[DFT-r2SCAN] Ti-Au-Ga compound TiAuGa₂ (space group P4/mmm, #123), (101) surface: surface energy = 1.35 J/m2
[full matrix elements in PBEsol, on HSE06's bands] CdAs2O6 (space group P-31m): electron mobility from full matrix elements = 160 cm²/(V s)
[r2SCAN, intrinsic part, bands filled at 300 K] PdAsSe (space group P213): spin Hall conductivity in r2SCAN with the spin along its own flow = 38 ħ/e S/cm, spin Hall conductivity in r2SCAN = 130 ħ/e S/cm
[HSE06, on the structure from r2SCAN] barium gold oxide BaAuO₂ (space group C2/m, #12): electronic permittivity in HSE06 = 4.90
[Ziman's formula (on r2SCAN's electron-phonon coupling, with PBEsol's spin-orbit correction)] L11 PtCu (space group R-3m): rise of the phonon-limited resistivity with temperature at 300 K in r2SCAN, with any correction for spin-orbit coupling = 0.356 % per K
[r2SCANh] dysprosium molybdenum oxide Dy₂Mo₃O₁₂ (space group P4̄2₁m, #113) (remark: without LO-TO splitting): highest zone-center phonon = 1018 cm-1
[DFT-r2SCAN] nickel orthotitanate (Ni₂TiO₄) (space group Fd3̄m, #227): volume = 10.3 Å³/atom
[DFT-r2SCAN] Sr-Mg-Pd compound SrMgPd (space group Pnma, #62): density = 4.84 g/cm³, energy above competing phases = -23 meV/atom, cohesive energy = 3.07 eV/atom, states at Fermi level = 0.40 per eV per atom
[DFT-r2SCAN] Lu₂SiI₂ (space group R3̄m, #166): formation energy = -1.23 eV/atom
[r2SCAN+rVV10] Pd-Ag-Bi compound Pd₃AgBi (space group P2₁/m, #11), (010) surface: surface energy = 1.28 J/m2
[DFT-r2SCAN] double perovskite Ca₂AlNbO₆: formation energy = -3.30 eV/atom
[r2SCAN+U] beta-nickel(II) oxalate: formation energy = -1.30 eV/atom [experiment: formation enthalpy -857.1 kJ/mol, or -1.269 eV/atom (National Bureau of Standards tables' recommended value)]
[r2SCAN+rVV10] Zr3N2 (space group R-3c), (10-10) surface: work function = 3.39 eV
[a calculation of effective masses (r2SCAN on HSE06's structure, without spin-orbit coupling)] Mg2NbN3 (space group C2/c): distance from the electrons' edge to the other spin's = 0.00 eV, electrons' distance to the next band at their edge = 1.55 eV, holes' least distance to the next band, among the states near their edge = 0.40 eV, hole mass in the lightest direction = 0.46 mₑ, hole mass in the heaviest direction = 1.43 mₑ, distance from the holes' edge to the other spin's = 0.00 eV
[DFT-r2SCAN] NaAlSi₂N₄ (space group I4̄, #82): magnetic moment = 0.00 μB/atom
[PBE0] K₂SrP₄O₁₂ (space group I4̄, #82): calculated band gap = 8.32 eV
[DFT-r2SCAN] Sc3PbS (space group Cmcm): volume = 21.7 Å³/atom
[DFT-r2SCAN] NaNbO(P₂O₇) (space group P2₁/c, #14): formation energy = -2.55 eV/atom
[r2SCANh] cadmium zinc sulfide CdZn₃S₄ (space group Pmn2₁, #31): magnetic moment = 0.00 μB/atom
[DFT-r2SCAN] elemental iron (Fe) (space group Im3̄m, #229), without spin polarization: density = 9.14 g/cm³, cohesive energy = 3.61 eV/atom, states at Fermi level = 2.646 per eV per atom [experiment: Fe (Im-3m): cohesive energy 416.3 kJ/mol (enthalpy of atomization); Fe (α, Im-3m): density 7.87 g/cm³]
[DFT-r2SCAN] Hf-Rh compound Hf₇Rh₃ (space group P6₃mc, #186): volume = 20.2 Å³/atom
[r2SCAN+rVV10] GaGe₂As (space group I4̄2d, #122): lattice thermal conductivity in its best direction at 300 K by the Boltzmann equation in r2SCAN = 28.05 W/(m K)
[PBE0] thallium sesquioxide (Tl₂O₃) (space group R3̄c, #167): magnetic moment = 0.00 μB/atom
[Meep, on r2SCAN] V3PN (space group Cmcm): wire-grid extinction ratio at 365 nm = 26.6 dB, wire-grid transmittance at 365 nm = 66 %